With DFT-PBE, we obtain for InAuS$_3$ (C2/c) a calculated smallest direct gap of 0.664 eV. With DFT-PBEsol, we obtain for Al$_2$AsSb (P$\bar{4}$m2) (+1% biaxial strain in the (001) plane) a calculated smallest direct gap of 0.650 eV. With rev-vdW-DF2, we obtain for Al$_3$B$_5$N$_8$ (Imm2) (at 3 GPa) a calculated smallest direct gap of 2.276 eV. Calculations on Zn$_2$SeTe (P3m1) (-1% biaxial strain in the (11-20) plane) with PBEsol+U yield a calculated smallest direct gap of 0.779 eV. Measurements on unstrained ZnSe0.5Te0.5 (alloy, F-43m) find a band gap of 2.3 eV. With DFT (LDA), we obtain for Sc$_2$InYN$_4$ (P2/m) a calculated smallest direct gap of 0.728 eV. With HSE06@PBE, we obtain for w-BN (P6$_3$mc) (-1.5% uniaxial strain along [0001]) a calculated smallest direct gap of 10.07 eV. When BN (hexagonal (layered), P63/mmc) is measured, the smallest direct gap is 6.42 eV (film, 300 K, photocurrent excitation spectroscopy). With WC, we obtain for SnSrHf2O6 (P4/mmm) (at 3 GPa) a calculated smallest direct gap of 2.967 eV. With HSE06@PBE, we obtain for CdZnS$_2$ (P$\bar{4}$m2) a calculated smallest direct gap of 2.340 eV. With DFT-HSE06, we obtain for CuAu-I-type Ga$_2$AsSb a calculated smallest direct gap of 0.468 eV. Measurements on GaAs0.5Sb0.5 (alloy, F-43m) find a band gap of 0.81 eV. With DFT-PBEsol, we obtain for Zn$_2$STe (P$\bar{4}$m2) (-2.25% biaxial strain in the (110) plane) a calculated smallest direct gap of 0.884 eV. With GW (G0W0@PBE), we obtain for cubic SrTiO3 (Pm-3m) (at 4 GPa) a calculated smallest direct gap of 3.642 eV. Experiment gives SrTiO3 (perovskite, Pm-3m) at ambient pressure a smallest direct gap of 3.75 eV (ellipsometry). Calculations on Cd$_3$SnS$_2$Se$_2$ (P3m1) with DFT-HSE06 yield a calculated smallest direct gap of 1.663 eV. With r2SCAN+rVV10, we obtain for Mg3HgTe4 (R3m) (on the lattice of Cd3HgTe4) a calculated smallest direct gap of 1.019 eV. With DFT-PBE, we obtain for TaNbO$_5$ (P2$_1$/m) (-4.5% biaxial strain in the (001) plane, other dimensions held) a calculated smallest direct gap of 2.301 eV. With HSE06@PBE, we obtain for Si2CN4 (Aea2) (-2.4% biaxial strain in the (001) plane) a calculated smallest direct gap of 5.992 eV. Calculations on In3AlP2As2 (Pmm2) (+1.5% biaxial strain in the (001) plane) with HSE06@PBE yield a calculated smallest direct gap of 0.959 eV. Calculations on an ultrathin sheet of Mg$_2$GeSe$_6$S with HSE06@PBE yield a calculated smallest direct gap of 2.215 eV. With DFT-PBE, we obtain for Sb$_2$PAsS$_6$ (Cm) a calculated smallest direct gap of 1.464 eV. Calculations on Ba2ZrTiO6 (Fm-3m) (at 15 GPa) with DFT-PBE yield a calculated smallest direct gap of 2.469 eV. With GLLB-SC, we obtain for delafossite CuRhO2 (R-3m) (+1.5% biaxial strain in the (0001) plane) a calculated smallest direct gap of 2.123 eV. With HSE06@PBE, we obtain for kalsilite (KAlSiO4) (P63) (-2% biaxial strain in the (11-20) plane) a calculated smallest direct gap of 6.444 eV. Calculations on an ultrathin sheet of CdI$_2$ with DFT-PBE yield a calculated smallest direct gap of 2.663 eV. Calculations on K$_2$YTe$_2$F (Cmmm) (on the lattice of Ag2YTe2F) with BLYP yield a calculated smallest direct gap of 1.133 eV. With DFT-PBEsol, we obtain for InAl$_2$As$_3$ (P3m1) a calculated smallest direct gap of 0.807 eV. With DFT-PBEsol, we obtain for Ba2ZrHfO6 (Fm-3m) a calculated smallest direct gap of 3.339 eV. With HSE06@PBE, we obtain for Be$_3$CdO$_4$ (Pm) (+1.5% biaxial strain in the (001) plane) a calculated smallest direct gap of 3.476 eV. Calculations on tetragonal PbTiO$_3$ (P4mm) (at 16 GPa) with DFT-PBE yield a calculated smallest direct gap of 1.621 eV. Calculations on rutile-type ZnF$_2$ with HSE06@PBE yield a calculated smallest direct gap of 6.113 eV. Experimentally, it has a band gap of 7.0 eV. With GFN1-xTB (tight binding), we obtain for Ge$_3$Si (P$\bar{6}$m2) (+3% uniaxial strain along [0001], other dimensions held) (remark: doubtful: the gap is so narrow that the bands may be crossed or inverted) a calculated smallest direct gap of 0.222 eV. Calculations on MgLu$_2$O$_4$ (I4/mmm) (at 1.5 GPa) with HSE06@PBE yield a calculated smallest direct gap of 5.451 eV. With HSE06@PBE, we obtain for α-AlAsO$_4$ (on the lattice of AlPO4) a calculated smallest direct gap of 6.134 eV. Calculations on rock-salt TlI with GW (G0W0@LDA) yield a calculated smallest direct gap of 3.008 eV. In experiments on TlI (Cmcm), the band gap is 2.8 eV.